{"formula": "rhombohedral CGa₂S", "sg": "R3m", "xc": "PBE", "remark": "doubtful", "mean electronic dielectric constant ε∞": 8.207, "static refractive index n(0) averaged over directions": 2.865}
{"formula": "orthorhombic S₂SeTeZn₄", "sg": "Pmm2", "case": "-3% equibiaxial strain in (010)", "xc": "PBEsol", "remark": "doubtful", "mean electronic dielectric constant ε∞": 7.355, "static refractive index n(0) averaged over directions": 2.712}
{"formula": "orthorhombic AlAsIn₂P₂", "sg": "Imm2", "xc": "PBEsol", "remark": "doubtful", "mean electronic dielectric constant ε∞": 10.89, "static refractive index n(0) averaged over directions": 3.300}
{"formula": "ScAlN2", "sg": "P-6m2", "xc": "PBE", "mean electronic dielectric constant ε∞": 6.115}
{"formula": "NaLi2H3", "sg": "P-3m1", "case": "+2% uniaxial strain along [11-20], other dimensions held", "xc": "PBE+D4", "mean electronic dielectric constant ε∞": 3.700}
{"formula": "tetragonal ordered Mg₀.₅Zn₀.₅O", "sg": "P4̄m2", "case": "+0.75% equibiaxial strain in (001)", "xc": "PBE+U+D3(BJ)", "mean electronic dielectric constant ε∞": 3.718}
{"formula": "hexagonal zinc telluride", "sg": "P6₃mc", "xc": "PBEsol", "remark": "doubtful", "mean electronic dielectric constant ε∞": 8.776, "static refractive index n(0) averaged over directions": 2.962, "lab value": "ZnTe (F-43m): refractive index 2.79 (at 1064 nm); ZnTe (cubic, F-43m): electronic permittivity 7.3 (300 K)"}
{"formula": "cinnabar mercury telluride", "case": "+0.5% equibiaxial strain in (0001)", "xc": "r2SCAN", "remark": "doubtful", "mean electronic dielectric constant ε∞": 11.86, "static refractive index n(0) averaged over directions": 3.443, "lab value": "HgTe (phase not stated): electronic permittivity 14 (1.4e+18 carriers per cm³, 296 K, n-type, background value at plasma edge, in 22.4 kG field, infrared magnetoplasma reflection); unstrained HgTe (F-43m): refractive index 3.7"}
{"formula": "monoclinic CsGe₂I₆Rb", "sg": "Pm", "xc": "PBEsol", "remark": "doubtful", "mean electronic dielectric constant ε∞": 4.806, "static refractive index n(0) averaged over directions": 2.192}
{"formula": "2H-tin disulfide", "sg": "P3̄m1", "case": "+3% biaxial strain in (0001), no Poisson relaxation", "xc": "PBE+D3(BJ)", "remark": "doubtful", "mean electronic dielectric constant ε∞": 8.048, "lab value": "unstrained SnS2 (P-3m1): electronic permittivity 7.6 (in the basal plane)"}
{"formula": "PbIBr", "sg": "P4/nmm", "xc": "LDA", "mean electronic dielectric constant ε∞": 7.213, "static refractive index n(0) averaged over directions": 2.686}
{"formula": "cubic Al₃BP₄", "sg": "P4̄3m", "xc": "PBE+D3(BJ)", "mean electronic dielectric constant ε∞": 9.280}